First-principles data

The (11-20) surface of RuMoN2 (P63/mmc) (slab thickness = 7.2 Å) was studied in GGA-PBE, where its DOS within ~0.2 eV of E_F equals 0.576 states/eV per atom. Within GGA-PBEsol, B2 ruthenium aluminide is found to have an enthalpy of formation of -0.63 eV/atom. When it is measured, the formation enthalpy is -124.1 kJ/mol (powder, direct synthesis calorimetry). Within LDA, a sheet of rhombohedral Bi2Se3 (R-3m) (2 layers) is found to have an electron affinity χ of 5.39 eV. Within rev-vdW-DF2, a sheet of SnHfO3 (R-3) (2 layers) is found to have an electron affinity χ of 2.62 eV. The (010) surface of ordered Sc0.5In0.5N (C2/m) (slab thickness = 6.4 Å) was studied in WC (remark: doubtful: it includes the strain energy of another functional's geometry), where its E_surf equals 2.22 J/m2. Within LDA, Nb2CO (P-62m) is found to have a DOS within ~0.4 eV of E_F of 0.222 states/eV per atom. Ga3In3As2P4 (Cm) was studied in GFN1-xTB (tight binding), where its Voigt–Reuss–Hill shear modulus equals 28.56 GPa, its polycrystalline Young's modulus (Hill) equals 75.01 GPa and its ω_max(Γ) of the simulation cell equals 359.6 cm⁻¹. Within GGA-PBEsol, Pd3Pt2NiSi2Ge (Pm) is found to have an enthalpy of formation of -0.66 eV/atom. Within LDA, a neutral Mg interstitial in MgZn2O3 (P3m1) (under +0.75% of biaxial strain in the (0001) plane ({111} on the underlying cubic axes), 24-atom cell, from the pure elements) (remark: doubtful: it includes the strain energy of another functional's geometry) is found to have a formation energy E_f of 0.61 eV. Within r²SCAN, a P atom occupying a N lattice site (P_N) in ZrN (zirconium nitride) (P63/mmc) (P doping level: 25%) is found to have a DOS within ~0.4 eV of E_F of 0.224 states/eV per atom. Ru2CrLi (Fm-3m) was studied in MACE-MPA-0 (machine-learned potential), where its average volume per atom equals 12.3 Å³ per atom. A Zn atom occupying an Al lattice site (Zn_Al) in ordered Ga0.5Al0.5As0.5Sb0.5 (R3m) (1 of 7 replaced) was studied in MACE-MPA-0 (machine-learned potential), where its substitutional energy equals 0.31 eV.